DFT results

Crystal	Space group	Case	Method	Remark	Result	experiment
HfTiTaN3	P3m1	-	LDA+SOC	-	N(E) within ~0.2 eV of EF 0.375 states/eV per atom	-
HfW2TiSi4	Pm	+0.5% (001) biaxial strain	PBEsol	-	N(E) within ~0.2 eV of EF 0.331 states/eV per atom; E_strain 0.635 meV/atom; mean biaxial stress (tension positive) 1.671 GPa	-
TaNbFe4In2	R-3m	+1.2% (0001) biaxial strain	PBE+SOC	doubtful	N(E) within ~0.2 eV of EF 0.209 states/eV per atom	-
CuBaH3	Pm-3m	-	WC	doubtful	N(E) within ~0.2 eV of EF 0.070 states/eV per atom	-
WN	P-6m2	keeping the NbN lattice	PBE	-	N(E) within ~0.2 eV of EF 0.545 states/eV per atom; Fermi-surface average of vF 6.585 10⁵ m/s	-
Ti2CO	R-3m	-1% biaxial strain in the (11-20) plane	LDA	-	N(E) within ~0.2 eV of EF 0.405 states/eV per atom	-
TaC	F-43m	-	AM05	-	N(E) within ~0.2 eV of EF 0.358 states/eV per atom; Fermi-surface average of vF 6.979 10⁵ m/s	-
MgCu2	Fd-3m	at 20 GPa	PW91	-	N(E) within ~0.2 eV of EF 0.405 states/eV per atom	-
Fe2GaN3	Imm2	-	PBE	-	N(E) within ~0.2 eV of EF 0.570 states/eV per atom	-
MoNiCu	P3m1	-	r2SCAN	-	N(E) within ~0.2 eV of EF 1.097 states/eV per atom; Fermi-surface average of vF 3.852 10⁵ m/s	-
Pt3Al	Pm-3m	ε_[110] = +3%, uniaxial	PBE	-	N(E) within ~0.2 eV of EF 0.713 states/eV per atom; Fermi-surface average of vF 3.710 10⁵ m/s; E_strain 8.867 meV/atom; longitudinal stress in uniaxial tension (+) or compression (−) 5.742 GPa	-
TaWMoN3	R3	(0001)-plane biaxial strain: +1.5%, cell clamped out of plane	optB88-vdW	-	N(E) within ~0.2 eV of EF 0.538 states/eV per atom; E_strain 11.07 meV/atom; mean biaxial stress (tension positive) 11.08 GPa	-
Co2HfGa2	I4/mmm	keeping the Co2HfSi2 lattice	PBE	-	N(E) within ~0.2 eV of EF 0.554 states/eV per atom	-
D022 TiAl3	I4/mmm	-	r2SCAN	-	N(E) within ~0.2 eV of EF 0.408 states/eV per atom; Fermi-surface average of vF 4.967 10⁵ m/s; VRH shear modulus G 96.90 GPa; VRH Young's modulus 227.2 GPa; stiffness matrix element C11 209.4 GPa; stiffness matrix element C12 92.05 GPa	shear modulus = 93 GPa (tI8, polycrystal, average of single-crystal constants), Young's modulus = 215 GPa, C11 = 217.7 GPa (tetragonal, single crystal), C12 = 57.7 GPa (tetragonal, single crystal)
FeAl	Pm-3m	-1.2% biaxial strain in the (001) plane	PBEsol	-	N(E) within ~0.2 eV of EF 1.054 states/eV per atom; Fermi-surface average of vF 3.210 10⁵ m/s; degree of spin polarisation around EF -72.91 %; largest local magnetic moment (spin contribution) 0.727 μ_B; E_strain 2.952 meV/atom; mean biaxial stress (tension positive) -3.341 GPa	unstrained FeAl (Pm-3m): ordered moment = 0 μB (for Fe)
HfZrSn2Se8	-	nanosheet	PBEsol	-	N(E) within ~0.2 eV of EF 0.190 states/eV per atom	-
TiCrN	P3m1	-	PBEsol	doubtful: the average over energy may be far from the value at the Fermi level itself, and can even change the other way	N(E) within ~0.2 eV of EF 0.455 states/eV per atom	-
HfZrTiN3	P3m1	(0001)-plane biaxial strain: +3%, cell clamped out of plane	MS2	doubtful: the k-mesh, or the interpolation on it, may be too coarse	N(E) within ~0.2 eV of EF 0.365 states/eV per atom	-
LaPt5	P6/mmm	-	rSCAN	-	N(E) within ~0.2 eV of EF 0.694 states/eV per atom	-
Fe2Co5Ni	P4/mmm	-	PW91	-	N(E) within ~0.2 eV of EF 1.095 states/eV per atom; degree of spin polarisation around EF -60.95 %; largest local magnetic moment (spin contribution) 2.387 μ_B	-
MgGePBi	R3m	at 8 GPa	PBE	doubtful	N(E) within ~0.2 eV of EF 0.306 states/eV per atom	-
Fe5Ni	Cmmm	-	PW91	-	N(E) within ~0.2 eV of EF 0.873 states/eV per atom; degree of spin polarisation around EF -52.85 %; largest local magnetic moment (spin contribution) 2.645 μ_B	-
SnGe5	Imm2	+2.4% (100) biaxial strain	rev-vdW-DF2	-	N(E) within ~0.2 eV of EF 0.081 states/eV per atom; E_strain 10.29 meV/atom; mean biaxial stress (tension positive) 2.537 GPa	-
BaPd5	P6/mmm	on the lattice of CaPd5	PBEsol	-	N(E) within ~0.2 eV of EF 0.932 states/eV per atom; VRH shear modulus G 63.39 GPa; VRH Young's modulus 169.1 GPa; stiffness matrix element C11 245.8 GPa; stiffness matrix element C12 129.8 GPa; stiffness matrix element C13 124.6 GPa	-
CdTi4P4S	I4/mmm	at 4 GPa	PBEsol	-	N(E) within ~0.2 eV of EF 0.680 states/eV per atom	-
zinc blende VN	-	-	LDA	-	N(E) within ~0.2 eV of EF 1.009 states/eV per atom; Fermi-surface average of vF 2.461 10⁵ m/s; relative energy (rocksalt phase = 0) 232.7 meV/atom	-
RuNbO4	Cmmm	-	PBEsol	-	N(E) within ~0.2 eV of EF 0.601 states/eV per atom; degree of spin polarisation around EF -42.15 %; largest local magnetic moment (spin contribution) 0.754 μ_B	-
Li3Ag3Sn2	Pmm2	-3% (001) biaxial strain	PBE	-	N(E) within ~0.2 eV of EF 0.288 states/eV per atom; E_strain 9.997 meV/atom; mean biaxial stress (tension positive) -2.911 GPa	-
TiWO4	I-4m2	keeping the NbWO4 lattice	vdW-DF-C09	-	N(E) within ~0.2 eV of EF 0.353 states/eV per atom	-
AuBiTe2	R3m	-	r2SCAN	-	N(E) within ~0.2 eV of EF 0.549 states/eV per atom; Fermi-surface average of vF 6.791 10⁵ m/s	-
Hf2TiN3	Immm	+1.5% (010) biaxial strain	PBEsol	-	N(E) within ~0.2 eV of EF 0.376 states/eV per atom; E_strain 8.975 meV/atom; mean biaxial stress (tension positive) 8.836 GPa	-
ordered Hf0.4Ti0.6N	R-3m	-	PBE	-	N(E) within ~0.2 eV of EF 0.396 states/eV per atom	-